Task: estimate the HISS+SOC result for tetragonal GaInYSc [P4mm].
Answer: calculated band gap 0.0 eV

Task: estimate the r2SCAN+SOC result for tetragonal HgAu₂GeTe₄ [I-42m] (under uniaxial strain of +0.5% in the [100] direction).
Answer: calculated band gap 0.0 eV

Task: estimate the PBEsol+DMFT result for hexagonal CuNiSr₂As₂ [P-6m2].
Answer: calculated band gap 0.0 eV

Q: What does HSEsol give for rhombohedral SnPb₃Se₃Te [R3m]?
A: The calculated band gap is 0.4 eV.

Q: What does TPSS give for rhombohedral aluminum carbide [R-3m]?
A: The calculated band gap is 1.3 eV.
Experiment gives Al4C3 (R-3m) a band gap of 2.3 eV (single crystal, optical absorption).

Task: estimate the DSH result for zircon-type hafnium silicate ((001) plane strained biaxially by +1%).
Answer: calculated band gap 8.6 eV
When unstrained HfSiO4 (amorphous) is measured, the band gap is 6.0 eV.

Task: estimate the HSE result for ZrAg5Ga [P4/mmm].
Answer: calculated band gap 0.0 eV

Task: estimate the optB88-vdW result for orthorhombic Ni₄YSi [Cmmm].
Answer: calculated band gap 0.0 eV

Task: estimate the B3PW91 result for Lu2Te3 [P21/m].
Answer: calculated band gap 1.9 eV

Q: What does WC give for RbLiTe [P4/nmm]?
A: The calculated band gap is 2.2 eV.

Q: What does r2SCAN+rVV10 give for rhombohedral TiW₂Si₂C₅ [R3m] (under uniaxial strain of +1% in the [0001] direction)?
A: The calculated band gap is 0.0 eV.

Q: What does HSE06+D3(BJ) give for ZrSSe [P3m1]?
A: The calculated band gap is 1.0 eV.
As measured, ZrSSe (P-3m1) has a band gap of 1.46 eV (single crystal, n-type, approximate).

Q: What does DD-r2SCANH give for CaIn2PbI5Br [P1]?
A: The calculated band gap is 3.9 eV.

Q: What does PBEsol+DMFT give for La2NiSi [R3m]?
A: The calculated band gap is 0.0 eV.

Task: estimate the HISS result for orthorhombic nickel monoboride [Pnma].
Answer: calculated band gap 0.0 eV
In the lab, NiB (Cmcm) shows a band gap of 0 eV (metallic, no gap).

Q: What does r²SCAN give for trigonal YKS₂ [P-3m1]?
A: The calculated band gap is 2.8 eV.
When YKS2 (R-3m) is measured, the band gap is 4.01 eV (doped, band edge in photoluminescence excitation).

Q: What does HSE give for orthorhombic Sn₃OsFe₂Nb₃Li₃ [Imm2]?
A: The calculated band gap is 1.1 eV.

Task: estimate the DFT-LDA result for ZnInAl3 [Cm].
Answer: calculated band gap 0.0 eV

Q: What does optB88-vdW give for Hf2ZrSeTe5 [P3m1] (at 2 GPa)?
A: The calculated band gap is 0.0 eV.

Task: estimate the HSEsol result for orthorhombic Ga₂InZn₃Pd₃Rh₃ [Cmm2] (under 4 GPa).
Answer: calculated band gap 0.0 eV

Q: What does SCAN+rVV10 give for hexagonal GaPt₂Hf [P6₃/mmc] ((11-20) biaxial strain, ε∥ = +1.5%, ε⊥ = 0)?
A: The calculated band gap is 0.0 eV.

Task: estimate the HSE result for tetragonal CuLi₂SbS₄ [I-4].
Answer: calculated band gap 2.1 eV

Q: What does LAK give for cubic FeRuZrSc [F-43m] ((001) plane strained biaxially by -0.75%)?
A: The calculated band gap is 0.0 eV.

Q: What does DD-r2SCANH give for CaBi2S2O2 [Cm]?
A: The calculated band gap is 2.1 eV.

Task: estimate the r²SCAN result for tetragonal HZO [I-4m2] ((001) plane strained biaxially by -1.5%).
Answer: calculated band gap 4.8 eV

Q: What does LC-ωPBE give for monoclinic ScLuSe₂O₆F₂ [Pm]?
A: The calculated band gap is 10.9 eV.

Task: estimate the HISS+SOC result for orthorhombic K₃FrBr₄ [Cmmm].
Answer: calculated band gap 5.5 eV

Q: What does TPSS give for orthorhombic Li₂GeTe₃ [Imm2] (remark: doubtful: the gap is so narrow that the bands may be crossed or inverted)?
A: The calculated band gap is 0.1 eV.

Task: estimate the HSE result for Mg3V2O8 [Cmce] (+0.5% biaxial strain in the (100) plane).
Answer: calculated band gap 4.9 eV
In the lab, unstrained Mg3V2O8 (Cmce) shows an optical gap of 3.85 eV (fundamental absorption boundary, optical absorption).

Q: What does GGA-PBEsol give for AgAlSiSe4 [I-4] (-2% uniaxial strain along [001])?
A: The calculated band gap is 1.8 eV.

Task: estimate the HISS result for trigonal SnZr₂S₂Se₄ [P3m1] (+2.4% strain along [11-20], no Poisson relaxation).
Answer: calculated band gap 1.2 eV

Q: What does r²SCAN give for orthorhombic Sr₃BaSbBr₅ [Imm2] ((010) plane strained biaxially by -2.4%)?
A: The calculated band gap is 1.6 eV.